Ca5Ge3 (space group I4/mcm)
functional: DFT-r2SCAN
remark: the structure isn't fully relaxed
a: 7.691 Å
cell length c: 14.803 Å
measured: a = 7.74, c = 14.66 Å (Cr5B3 type, single crystal)

w-AlN:Sc with Sc at 25% of cation sites, located in every other (0001) cation plane, Al36Sc12N48 supercell, cell shape and volume relaxed to zero stress
functional: DFT-HSE06
lattice constant a: 3.215 Å
cell length c: 5.041 Å

AlN, layered hexagonal, buckling suppressed by constraint, In dopant on 8.33% of cation sites, in-plane cell vectors of the wurtzite phase's (0001) plane scaled by -1% biaxial strain, one special quasi-random Al44In4N48 cell
functional: DFT-PBEsol
remark: not checked against measurements
lattice constant a: 3.115 Å
cell length c: 4.589 Å

Gd,Si-codoped polar orthorhombic (Pca2_1) HfO2 with Gd on 6.25% and Si on 3.12% of the cation sites and compensating vacancies on 1.56% of the O sites, no applied stress, one SQS realization with cell contents Hf29Gd2SiO63
functional: DFT (LDA)
remark: not checked against measurements
lattice constant a: 5.189 Å
lattice constant b: 4.999 Å
cell length c: 5.026 Å

NiH (space group Fm-3m)
functional: DFT-r2SCAN
a: 3.679 Å
measured: a = 3.725 Å (β, fcc)

RhScSi2 (space group Pnma), lattice constants ordered as b < a < c
functional: DFT-r2SCAN
a: 6.309 Å
lattice parameter b: 4.023 Å
cell length c: 9.522 Å
measured: a = 6.292, b = 4.025, c = 9.517 Å (diffraction, on the paper's own axes)

GaN, layered hexagonal, buckling suppressed by constraint, Y dopant on 8.33% of cation sites, in-plane cell vectors of the wurtzite phase's (0001) plane scaled by -1% biaxial strain, one special quasi-random Ga44Y4N48 cell
functional: DFT (LDA)
remark: not checked against measurements
lattice constant a: 3.174 Å
cell length c: 5.232 Å

GaN (space group P63mc), hexagonal wurtzite, held at 2 GPa hydrostatic tension
functional: DFT-r2SCAN
a: 3.199 Å
cell length c: 5.210 Å

beta-brass (CuZn) (space group Pm-3m)
functional: DFT-r2SCAN
a: 2.9185 Å
measured: a = 2.945 Å (CsCl type)

In-substituted wurtzite GaN (16.7% cation-site substitution), no applied stress, one SQS realization with cell contents Ga40In8N48
functional: r2SCAN+rVV10
remark: not checked against measurements
lattice constant a: 3.236 Å
cell length c: 5.260 Å

Pca2₁ Hf0.5Zr0.5O2 with Al on 6.25% and Ta on 6.25% of the cation sites, no applied stress, one SQS realization with cell contents Hf14Zr14Al2Ta2O64
functional: DFT-HSE06
remark: not checked against measurements
lattice constant a: 5.267 Å
lattice constant b: 5.004 Å
cell length c: 5.047 Å

B33 HfNi (space group Cmcm), axes a < c < b
functional: RPBE
a: 3.283 Å
lattice parameter b: 9.911 Å
cell length c: 4.124 Å
measured: a = 3.22, b = 9.82, c = 4.12 Å (cell quoted from ICSD entry 638689, on the paper's own axes)